Calculated properties

PBE+D3 gives AlZn (R-3m) (ε<sub>biax</sub> = +3% in the (0001) plane, all other strains zero) (remark: without LO-TO splitting) a highest-frequency Γ mode without LO–TO splitting of 273 1/cm.
SevenNet-0 (machine-learned potential) predicts that Cr<sub>2</sub>N<sub>3</sub>V (P-6m2) has a bulk modulus of 358 GPa.
PBEsol0 predicts that CaMnSb2 (I4/mmm) (at 8 GPa) has a largest atomic spin magnetic moment of 4.151 Bohr magnetons.
LDA gives GePt<sub>4</sub>Si (C2/m) an electronic density of states near the Fermi level (within about 0.4 eV) of 0.358 states/eV per atom.
PBE+U gives cubic perovskite F<sub>3</sub>NiRb (remark: doubtful) a hole effective mass m<sub>h</sub>* harmonically averaged over directions of 2.660 m_0.
PBE predicts that MnCd2Ge (P-42m) has a volume of 19.3 A^3/atom.
PBEsol gives Sn3GeTe4 (R3m) (-3.6% uniaxial strain along [11-20], other dimensions held) an energy difference ΔE with respect to the unstrained lattice of 10.74 meV/atom and a σ (uniaxial, tension positive) of -3.203 GPa.
In the lab, O3PbTi (P4mm) shows a formation enthalpy of -1194 kJ/mol, or -2.476 eV/atom (298 K, Kubaschewski's thermochemical tables). MS2 predicts that cubic O<sub>3</sub>PbTi (initial space group: Pm-3m) has a formation enthalpy of -2.33 eV/atom.